Computed values

PdLaP (I4₁md) | r2SCAN+rVV10 | mean atomic volume: 21 Å3/atom
elemental silicon (C2/m), +1% uniaxial deformation along [100] | spline MEAM (force field) | mean atomic volume: 20 Å3/atom; vs expt.: unstrained Si (Fd-3m): volume 20.02 Å³/atom (diffraction)